DFT results

V-Al compound V2Al (P4_2/mnm) by DFT-r2SCAN → ΔH_f -0.2 eV atom⁻¹
cubic strontium difluoride by DFT-PBEsol → ΔH_f -4.0 eV atom⁻¹ [experimental value: formation enthalpy = -290.5 kcal/mol]
Ga2Al2SiO8 (Cm), (001) biaxial strain, ε = -0.75% by DFT-PBEsol → average volume per atom 10 Å³/atom
Pd-Ni compound PdNi3 (Cmmm) by EAM (force field) → average volume per atom 12 Å³/atom
CsCl-type IrAl, external pressure of 4 GPa by revTPSS → average volume per atom 13 Å³/atom
MnNi2B2O6 (Pnnm) by DFT-r2SCAN → theoretical k-mesh bandgap (can be wider than the actual bandgap, values under 0.1 eV given as 0) 1.40 eV
Al3As2Sb (P3m1), (0001) biaxial strain, ε = +1% by DFT-PBEsol → lowest q = 0 optical phonon frequency ν_opt (minus sign if imaginary) 36.01 1/cm
D0a TaNi3 by revTPSS (remark: doubtful: it includes the strain energy of another functional's geometry) → ΔH_f -0.4 eV atom⁻¹
sodium tantalum niobium oxide Na2TaNbO6 (Pmm2), external pressure of 6 GPa by WC → theoretical band gap 2.0 eV
GeSiO4 (P63mc) by DFT-r2SCAN → ΔH_f -2.3 eV atom⁻¹
beta-Ti3Au (Pm-3n), -0.8% biaxial strain in the (001) plane by EAM (force field) → energy difference ΔE with respect to the unstrained lattice 1.627 meV per atom, mean in-plane stress σ_∥ (positive = tensile) -1.799 GPa
ordered Sn0.5Ge0.5O2 (Cmmm) by GW (G0W0 from PBE) → theoretical band gap 2.1 eV
calcium zinc oxide CaZn3O4 (Amm2) by MACE-MPA-0 (machine-learned potential) → average volume per atom 14 Å³/atom
Sb2SeTe2, sheet, +1% biaxial strain in its plane by DFT-PBE → energy difference ΔE with respect to the unstrained lattice 1.381 meV per atom, avg. in-plane σ_2D (tension > 0) 0.738 N/m
Zr4WSi5 (R-3m) by DFT-r2SCAN → unit cell dimension a 3.771 Å, unit cell dimension c 45.78 Å, density 6.089 g/cm^3, mean nearest-neighbour distance 2.642 Å, shortest bond length from Si to its first coordination sphere 2.512 Å, longest Si–X distance (X = first-shell neighbor) 2.702 Å
scandium ruthenium carbide Sc3RuC4 (Immm), (001) biaxial strain, ε = -2% by DFT-PBEsol → unit cell dimension a 3.217 Å, b-axis length 4.375 Å, unit cell dimension c 12.41 Å, density 5.398 g/cm^3, mean nearest-neighbour distance 1.857 Å, shortest bond length from C to its first coordination sphere 1.418 Å [experimental value: Sc3RuC4 (Immm): a = 3.311, b = 4.489, c = 12.385 Å (293 K, X-ray diffraction, on the paper's own axes)]
Li2AuSb (F-43m), +2.4% uniaxial strain along [111], other dimensions held by DFT-PBEsol → theoretical band gap 0.0 eV
ordered Hf0.25Zr0.75O2 (P2) by DFT-PBE → theoretical band gap 4.3 eV
monoclinic hafnium(IV) oxide (P2_1/c) by PBE0@PBE → theoretical band gap 6.6 eV [experimental value: band gap = 5.8 eV (monoclinic)]
Hf-Au compound Hf2Au (I4/mmm) by DFT-PBEsol (remark: doubtful) → average volume per atom 20 Å³/atom [experimental value: volume = 20.19 Å³/atom (diffraction)]
tellurium (Pmma) by DFT-PBE → average volume per atom 33 Å³/atom [experimental value: Te (P3121): volume = 34.00 Å³/atom (diffraction)]
indium gallium aluminum arsenide InGaAl8As10 (Cm) by PET-OMat-S (machine-learned potential) → Voigt–Reuss–Hill shear modulus 37.80 GPa, isotropic Young's modulus in the Voigt–Reuss–Hill (VRH) scheme 94.74 GPa, Poisson's ratio (Voigt–Reuss–Hill average) 0.253, empirically predicted hardness H_V 5.708 GPa, longitudinal acoustic velocity (polycrystalline average) 5.374 km/s, transverse wave speed c_T in a polycrystalline solid 3.090 km/s
orthorhombic tridymite (SiO2) (C2221), -1% uniaxial strain along [100] by DFT-PBE → theoretical minimum vertical band gap 5.583 eV [experimental value: unstrained SiO2 (P42/mnm): optical gap = 8.75 eV (single crystal, 290 K, optical absorption threshold)]
Al3N2As (P3m1) by PET-MAD-S 1.6 (machine-learned potential) → ΔH_f -0.9 eV atom⁻¹
AlB7N8 (Fmm2), external pressure of 0.5 GPa by r²SCAN+D3(BJ) → longest Al–X distance (X = first-shell neighbor) 1.650 Å, dilatation ΔV/V -1.340 %
Rh-Ir-Al compound RhIrAl2 (P4/mmm) by DFT-PBEsol → average volume per atom 13 Å³/atom
Pb3ZrTi2O9 (P-3m1) by mBJ → theoretical band gap 2.8 eV
Zr4Al2CO (P-31m) by optB88-vdW (remark: doubtful: it includes the strain energy of another functional's geometry) → ΔH_f -1.2 eV atom⁻¹
Na4CuPdF8 (P-1), +2.4% biaxial strain in the (001) plane, other dimensions held by DFT-PBEsol → maximum local spin moment 0.693 μB, energy difference ΔE with respect to the unstrained lattice 4.133 meV per atom, mean in-plane stress σ_∥ (positive = tensile) 1.999 GPa
MoSe2, sheet, +1% uniaxial strain along a shortest lattice vector by SCAN → ionization energy 5.6 eV
cesium strontium tin chloride Cs2SrSnCl6 (P4/mmm) by DFT-PBEsol → harmonic average of the effective mass of holes over crystal directions 0.189 m_0
tin zinc selenide SnZnSe2 (R-3m) by DFT-PBE → DOS near E_F (about ±0.2 eV) 0.125 states/eV per atom